Al2As3In in Cmc21 was studied in HISS, where its calculated band gap E_g equals 2.47 eV.

The Pb_Mg defect in MgSnTi2 in P4/mmm (1 in 8) was studied in DFT (LDA), where its DOS within ~0.4 eV of E_F equals 1.025 states/eV per atom.

Y3ScSi6Ge6 in Cm was studied in DFT (r2SCAN), where its average distance from Y to its 10 nearest neighbors equals 3.001 Å and its average distance from Sc to its 10 nearest neighbors equals 2.903 Å.

Within DFT (r2SCAN), the (1 0 0) Al2MgZn2 surface in I4/mmm (11.6 Å film) is found to have a mean nearest-neighbor separation of 2.568 Å, a slab thickness between the outermost nuclei of 9.683 Å and a shortest interatomic distance of 2.389 Å.

Within DFT-PBEsol, the neutral O_i defect in GeSi2Sn3 in I-4m2 (30-atom cell, from the pure elements) is found to have a formation energy of -2.27 eV.

As2Cd in I4122 was studied in HSEsol, where its calculated largest eigenvalue gap in the neighborhood of the Fermi level equals 0.857 eV and its calculated energy gap between occupied and unoccupied states equals 0.857 eV. In experiments on it, the band gap is 1.0 eV (298 K).

Within DFT (LDA), the (110) surface of Sc4TiIn5 in P4/mmm (6.6 Å film) is found to have a DOS within ~0.2 eV of E_F of 1.265 states/eV per atom, a spin polarization near E_F of -3.09 % and a largest local magnetic moment (spin contribution) of 0.900 Bohr magnetons.

Within r2SCAN+rVV10, the Fe_Zn defect (site 2 of 2) in BHO4Zn2 in P21 (1 in 8) (remark: doubtful: it relaxed to a cell whose proportions differ from the given one's by over 8%) is found to have a ΔE_sub of 1.05 eV.

Within DFT (r2SCAN), the neutral V_P defect in BPSe4 in I-4 (30-atom cell) is found to have a calculated largest eigenvalue gap in the neighborhood of the Fermi level of 1.461 eV and a calculated energy gap between occupied and unoccupied states of 0.000 eV.

Within DFT (r2SCAN), the neutral V_Nb defect in Mo2Nb2W3 in R-3m (28-atom cell) is found to have an average outward displacement of the defect's nearest neighbors of -0.031 Å and a maximum displacement of a host atom from its unrelaxed position of 0.059 Å.

the (0 0 1) MnNi2 surface in I41/amd (5.4 Å film) was studied in DFT-PBEsol, where its mean nearest-neighbor separation equals 2.446 Å, its slab thickness between the outermost nuclei equals 3.571 Å and its shortest interatomic distance equals 2.429 Å.

Within DFT (r2SCAN), Cl2Co2O4Sr3 in I4/mmm is found to have an atomic volume of 15.9 A^3/atom.

Hg substituting for In in ZnInAlTe4 in I-4 (1 in 5) was studied in GAM (remark: doubtful: it includes the strain energy of another functional's geometry), where its ΔE_sub equals 1.36 eV.

AgAu3Ti2 in Imma was studied in PET-OMat-S (machine-learned potential) (remark: doubtful: the cell and its end members may not have kept one structure), where its energy relative to the composition-weighted average of TiAg2 and TiAu2 in their P4/nmm forms equals -46.17 meV per atom.

A film, in (111) orientation, of Mn3Sb (about 9 Å thick, with Ni for the outermost Mn) was studied in DFT (LDA), where its DOS within ~0.2 eV of E_F equals 1.240 states/eV per atom, its spin polarization near E_F equals -45.48 % and its largest local magnetic moment (spin contribution) equals 2.074 Bohr magnetons.

Within DFT (r2SCAN), the (1 0 0) NbNiSi surface in P4/nmm (3.5 Å film) is found to have a mean nearest-neighbor separation of 2.348 Å, a slab thickness between the outermost nuclei of 2.138 Å and a shortest interatomic distance of 2.232 Å.

The Ni_Cd defect in zincblende CdTe in F-43m (1 in 16) was studied in PBEsol+DMFT, where its largest long-lived d-shell local moment in the paramagnetic state equals 0.772 Bohr magnetons and its instantaneous d-shell moment (maximum over sites) equals 1.059 Bohr magnetons.

Within DFT (LDA), the (1 1 0) Ca2Ni3O8 surface in C2/m (5.0 Å film) is found to have an IP of 5.21 eV.

Al6Cu3Rh in P3m1 was studied in DFT-PBEsol, where its elastic stiffness constant C33 equals 301.5 GPa, its elastic stiffness constant C44 equals 74.95 GPa, its ν_VRH equals 0.236, its isotropic aggregate V_P equals 6.713 km s⁻¹, its transverse sound velocity v_t of the polycrystalline aggregate equals 3.945 km s⁻¹ and its Debye temperature Θ_D from the average sound velocity equals 531.2 K.

B2CrW in I41md was studied in DFT (r2SCAN), where its DOS within ~0.4 eV of E_F equals 0.474 states/eV per atom and its energy relative to the composition-weighted average of CrB and WB in their I41/amd forms equals 7.023 meV per atom.

The Ga_Au defect in Au2Mg2Y in I4/mmm (1 in 10) was studied in DFT-PBEsol, where its DOS within ~0.4 eV of E_F equals 0.506 states/eV per atom.

Within hybrid DFT (HSE06), the (0 1 0) AgS2Sb surface in Pnma (9.6 Å film) is found to have a calculated minimum vertical band gap of 2.406 eV. Experimentally, bulk AgS2Sb (miargyrite, monoclinic, Cc) has a band gap of 1.72 eV (powder, diffuse reflectance spectroscopy).

Within DFT (r2SCAN), the Hg_Zn defect (next to 4 Ir and 6 Zn) in Ir4LaZn8 in C2/m (1 in 16) is found to have a DOS within ~0.4 eV of E_F of 0.397 states/eV per atom.

the (1 0 0) Hg2MgSe3 surface in Imm2 (6.5 Å film) was studied in DFT (r2SCAN), where its IP equals 5.78 eV.

Within r2SCAN+rVV10, the neutral V_Mg defect in GeMgO6Y2 in R-3 (40-atom cell) is found to have a M_tot per cell of 2 Bohr magnetons and a largest local magnetic moment (spin contribution) of 0.189 Bohr magnetons.

Within DFT (r2SCAN), the Cu_Co defect in CoF6Hf in Fm-3m (1 in 4) is found to have a unit-cell parameter a of 8.025 Å, a ⟨d⟩ from the doped site to its 6 NNs of 2.028 Å and an atomic volume change ΔΩ/Ω_0 of -0.094 %.

the (0 1 0) AsBi3S3 surface in P21/m (6.2 Å film) was studied in DFT-PBEsol, where its workfunction equals 4.63 eV.

NaRbSe in P4/nmm was studied in DFT (r2SCAN), where its conduction-band effective mass equals 0.26 m_e.

Within DFT (r2SCAN), the (1 0 0) F7RbTl2 surface in Cmmm (10.3 Å film) is found to have an IP of 9.01 eV.

the (1 1 0) CoFe4NiPt2 surface in P4mm (9.4 Å film) was studied in DFT-PBEsol, where its workfunction equals 4.94 eV.

Within optB88-vdW, the (11-20) surface of Ta2NbCN2 in P3m1 (5.9 Å film) (remark: doubtful: it includes the strain energy of another functional's geometry) is found to have a surface formation energy of 3.22 J/m^2.

The Ag_Hg defect in Cu2HgO4 in I41/a (1 in 4) was studied in LDA+SOC, where its M_tot per cell equals 0.955 Bohr magnetons, its largest local magnetic moment (spin contribution) equals 0.238 Bohr magnetons and its maximum on-site orbital magnetic moment (absolute value) equals 0.078 Bohr magnetons.